{"compound": "cubic VNiSi", "space_group": "F-43m", "system": "+3% biaxial strain in the (111) plane", "method": "PBE", "density of states within about 0.2 eV of the Fermi level [states/eV per atom]": 1.310, "mean Fermi velocity [10⁵ m/s]": 1.359, "spin polarisation near the Fermi level [%]": 83.42, "largest spin moment on one atom [μB]": 0.817}
{"compound": "monoclinic RuPd2NiGe4", "space_group": "Pm", "method": "r2SCAN+rVV10", "density of states within about 0.2 eV of the Fermi level [states/eV per atom]": 0.266}
{"compound": "trigonal SnSiGe2", "space_group": "P3m1", "system": "at 6 GPa", "method": "LDA", "density of states within about 0.2 eV of the Fermi level [states/eV per atom]": 0.107}
{"compound": "hexagonal SnMoSe4", "space_group": "P-6m2", "system": "+0.75% biaxial strain in the (0001) plane", "method": "rev-vdW-DF2", "density of states within about 0.2 eV of the Fermi level [states/eV per atom]": 0.314}
{"compound": "trigonal WMoN2", "space_group": "P-3m1", "system": "+3.6% biaxial strain in the (0001) plane", "method": "PBE", "density of states within about 0.2 eV of the Fermi level [states/eV per atom]": 0.451, "mean Fermi velocity [10⁵ m/s]": 6.918}
{"compound": "orthorhombic WMo2", "space_group": "Fmmm", "method": "LDA", "density of states within about 0.2 eV of the Fermi level [states/eV per atom]": 0.582, "mean Fermi velocity [10⁵ m/s]": 7.330}
{"compound": "CdSnSSe", "space_group": "P4/mmm", "method": "SCAN", "density of states within about 0.2 eV of the Fermi level [states/eV per atom]": 0.157, "mean Fermi velocity [10⁵ m/s]": 7.407}
{"compound": "orthorhombic RhAuGe2", "space_group": "Pmn2_1", "method": "PBE", "density of states within about 0.2 eV of the Fermi level [states/eV per atom]": 0.309}
{"compound": "FePtNi6", "space_group": "Pmm2", "system": "-0.5% biaxial strain in the (001) plane", "method": "TPSS", "density of states within about 0.2 eV of the Fermi level [states/eV per atom]": 1.257, "spin polarisation near the Fermi level [%]": -72.13, "largest spin moment on one atom [μB]": 2.968}
{"compound": "hexagonal Pd4InBi", "space_group": "P-6m2", "system": "at 8 GPa", "method": "rSCAN", "density of states within about 0.2 eV of the Fermi level [states/eV per atom]": 0.454}
{"compound": "tetragonal Co5Ge2Si3", "space_group": "P4/mmm", "system": "+2.25% biaxial strain in the (001) plane", "method": "PBEsol", "density of states within about 0.2 eV of the Fermi level [states/eV per atom]": 0.789, "spin polarisation near the Fermi level [%]": -26.89, "largest spin moment on one atom [μB]": 0.601, "energy relative to the unstrained cell [meV/atom]": 6.240, "mean in-plane stress, positive in tension [GPa]": 3.178}
{"compound": "tetragonal MnCoPt3Ni3", "space_group": "P-4m2", "system": "-0.75% biaxial strain in the (001) plane", "method": "WC", "density of states within about 0.2 eV of the Fermi level [states/eV per atom]": 1.292, "spin polarisation near the Fermi level [%]": -50.98, "largest spin moment on one atom [μB]": 3.034}
{"compound": "trigonal Hf2NbO6", "space_group": "P-3m1", "method": "LAK", "density of states within about 0.2 eV of the Fermi level [states/eV per atom]": 0.683}
{"compound": "cubic Ru2Cu", "space_group": "Fm-3m", "system": "on the lattice of Al2Cu", "method": "PBE", "density of states within about 0.2 eV of the Fermi level [states/eV per atom]": 1.652, "mean Fermi velocity [10⁵ m/s]": 3.236, "elastic constant C11 [GPa]": 105.5, "elastic constant C12 [GPa]": 155.2, "elastic constant C44 [GPa]": -1201}
{"compound": "rhombohedral BiGaSb2Te6", "space_group": "R3m", "system": "on the lattice of BiInSb2Te6", "method": "rev-vdW-DF2", "density of states within about 0.2 eV of the Fermi level [states/eV per atom]": 0.180}
{"compound": "cubic ScAuAl", "space_group": "F-43m", "method": "r²SCAN", "density of states within about 0.2 eV of the Fermi level [states/eV per atom]": 1.144, "mean Fermi velocity [10⁵ m/s]": 2.524}
{"compound": "B2 YIr", "method": "PBEsol", "remark": "doubtful: the k-mesh, or the interpolation on it, may be too coarse", "density of states within about 0.2 eV of the Fermi level [states/eV per atom]": 0.246, "mean Fermi velocity [10⁵ m/s]": 2.345}
{"compound": "bcc Rb", "method": "WC", "density of states within about 0.2 eV of the Fermi level [states/eV per atom]": 0.911, "mean Fermi velocity [10⁵ m/s]": 7.415}
{"compound": "hexagonal Ti4CoAlN2", "space_group": "P-6m2", "system": "+3% uniaxial strain along [0001]", "method": "r²SCAN", "density of states within about 0.2 eV of the Fermi level [states/eV per atom]": 0.752, "energy relative to the unstrained cell [meV/atom]": 9.613, "uniaxial stress, positive in tension [GPa]": 8.476}
{"compound": "trigonal TaNbP2", "space_group": "P3m1", "method": "LDA", "remark": "doubtful", "density of states within about 0.2 eV of the Fermi level [states/eV per atom]": 0.414}
{"compound": "orthorhombic Si4CGe3", "space_group": "Amm2", "system": "-1.6% uniaxial strain along [010]", "method": "GFN1-xTB (tight binding)", "density of states within about 0.2 eV of the Fermi level [states/eV per atom]": 0.160, "energy relative to the unstrained cell [meV/atom]": 2.067, "uniaxial stress, positive in tension [GPa]": -2.087}
{"compound": "monoclinic PtRuNi2Si4", "space_group": "Pm", "method": "r²SCAN", "density of states within about 0.2 eV of the Fermi level [states/eV per atom]": 0.272}
{"compound": "orthorhombic CaTaNb2O6", "space_group": "Amm2", "method": "PBE", "density of states within about 0.2 eV of the Fermi level [states/eV per atom]": 0.286}
{"compound": "hexagonal VB2", "system": "-3% biaxial strain in the (0001) plane", "method": "PBE", "density of states within about 0.2 eV of the Fermi level [states/eV per atom]": 0.441, "mean Fermi velocity [10⁵ m/s]": 4.750, "energy relative to the unstrained cell [meV/atom]": 34.52, "mean in-plane stress, positive in tension [GPa]": -24.34}
{"compound": "NbSiC2", "space_group": "R3m", "method": "r²SCAN", "density of states within about 0.2 eV of the Fermi level [states/eV per atom]": 0.442, "mean Fermi velocity [10⁵ m/s]": 3.415}
{"compound": "tetragonal LaTiGe", "space_group": "P4/nmm", "method": "r²SCAN", "density of states within about 0.2 eV of the Fermi level [states/eV per atom]": 0.824, "spin polarisation near the Fermi level [%]": -22.64, "largest spin moment on one atom [μB]": 0.797}
{"compound": "W4Te3S5", "system": "sheet", "method": "PBE", "density of states within about 0.2 eV of the Fermi level [states/eV per atom]": 0.216}
{"compound": "tetragonal WRh", "space_group": "P4/mmm", "method": "LDA", "density of states within about 0.2 eV of the Fermi level [states/eV per atom]": 0.495, "mean Fermi velocity [10⁵ m/s]": 7.321}
{"compound": "3R-TaSe2", "method": "PBE+D3(BJ)", "density of states within about 0.2 eV of the Fermi level [states/eV per atom]": 0.782, "mean Fermi velocity [10⁵ m/s]": 2.765, "Drude plasma energy (mean over directions) [eV]": 2.935, "Drude plasma energy (in the basal plane) [eV]": 3.471, "Drude plasma energy (along c) [eV]": 1.319, "resistivity times mean free path, ρλ (mean over directions) [10⁻¹⁶ Ω m²]": 16.84, "experimental value": "TaSe2 (P63/mmc): plasma energy = 0.746 eV (along c, from the spectral weight below 2,000 cm⁻¹, by infrared reflectivity, on a single crystal), plasma energy = 0.746 eV (single crystal, along c, polarised reflectivity)"}
{"compound": "orthorhombic Ti2Nb3Mo3", "space_group": "Pmm2", "system": "+1.2% biaxial strain in the (010) plane", "method": "r²SCAN", "density of states within about 0.2 eV of the Fermi level [states/eV per atom]": 1.219, "energy relative to the unstrained cell [meV/atom]": 2.884, "mean in-plane stress, positive in tension [GPa]": 2.414}
{"compound": "orthorhombic TaNbN2", "space_group": "Pmm2", "method": "r²SCAN", "density of states within about 0.2 eV of the Fermi level [states/eV per atom]": 0.048}
{"compound": "orthorhombic FePtPdNi", "space_group": "Cmmm", "system": "+1.5% biaxial strain in the (001) plane", "method": "PBE", "density of states within about 0.2 eV of the Fermi level [states/eV per atom]": 0.994, "spin polarisation near the Fermi level [%]": -50.14, "largest spin moment on one atom [μB]": 3.053, "energy relative to the unstrained cell [meV/atom]": 5.970, "mean in-plane stress, positive in tension [GPa]": 4.872}